Calculated properties

Q: What does PET-MAD-S 1.6 (machine-learned potential) give for AgSn (space group P4mm)?
A: The volume is 22 Å³ per atom.

Task: estimate the DFT-PBEsol result for MnFeNi6 (space group P4/mmm).
Answer: volume 11 Å³ per atom

Q: What does DFT-PBEsol give for Ru4Co5 (space group I4/mmm)?
A: The transverse speed of sound in a polycrystal is 3.998 km/s and the elastic Debye temperature is 584.5 K.

Task: estimate the DFT-PBEsol result for anti-La2O3-type trimagnesium dinitride.
Answer: volume 12 Å³ per atom

Q: What does SCAN+rVV10 give for Zr3Ni4Ge4 (space group Immm)?
A: The density of states within about 0.4 eV of the Fermi level is 0.401 states/eV per atom.

Q: What does rVV10 give for Zr2MnFeIr2Al2 (space group P-4m2)?
A: The density of states within about 0.2 eV of the Fermi level is 0.688 states/eV per atom, the spin polarisation near the Fermi level is -81.75 %, the shear modulus (Hill average) is 79.57 GPa, the Young's modulus (Hill average) is 208.5 GPa, the elastic constant C11 is 296.9 GPa and the elastic constant C12 is 113.2 GPa.

Task: estimate the rev-vdW-DF2 result for Ta2BSe2 (space group R-3m).
Answer: density of states within about 0.2 eV of the Fermi level 0.358 states/eV per atom

Task: estimate the DFT (r2SCAN) result for CuPtNi2Al2 (space group Amm2) (+0.8% uniaxial strain along [001]).
Answer: lattice constant a 3.595 Å, lattice constant b 3.726 Å, lattice constant c 11.19 Å, density 9.527 g/cm³, mean distance to the nearest neighbour 2.532 Å and shortest distance from Cu to its first shell of neighbours 2.549 Å

Task: estimate the SCAN result for CrB-type scandium monosilicide (space group Cmcm) (at 8 GPa).
Answer: density of states within about 0.2 eV of the Fermi level 0.462 states/eV per atom and mean Fermi velocity 4.768 10⁵ m/s

Q: What does DFT-PBEsol give for LaTlSe2 (space group R-3m)?
A: The elastic Debye temperature is 186.5 K.

Q: What does MACE-MPA-0+D3(BJ) (machine-learned potential) give for Sn3As4 (space group P-43m) (at 3 GPa)?
A: The lowest optical phonon at the zone centre (negative if imaginary) is 47.17 cm⁻¹.

Task: estimate the hybrid DFT (HSE06) result for CuRu4Ni3 (space group P2/m).
Answer: density of states within about 0.2 eV of the Fermi level 0.831 states/eV per atom, shear modulus (Hill average) 116.6 GPa, Young's modulus (Hill average) 303.8 GPa, Poisson's ratio (Hill average) 0.303, longitudinal speed of sound in a polycrystal 6.144 km/s and transverse speed of sound in a polycrystal 3.265 km/s

Task: estimate the hybrid DFT (HSE06) result for lithium hexafluorogermanate (Li2GeF6) (space group R3).
Answer: mean electron effective mass 0.81 electron masses

Task: estimate the DFT-PBEsol result for MgCd2Te3 (space group P3m1) (remark: doubtful).
Answer: mean electronic relative permittivity 7.649 and long-wavelength refractive index (mean over directions) 2.766

In the lab, unstrained Cu3AsS4 (Pmn21) shows a volume of 18.27 Å³/atom (diffraction).
Q: What does PET-MAD-S 1.6 (machine-learned potential) give for Cu3AsS4 (space group P-43m) (-1% biaxial strain in the (111) plane)?
A: The volume is 18 Å³ per atom.

Q: What does PBE+U give for Ba3Sr3Cr5O15 (space group P1)?
A: The calculated gap between filled and empty bands at the mesh's k-points, which can be wider than the band gap (0 if under 0.1 eV) is 0.90 eV.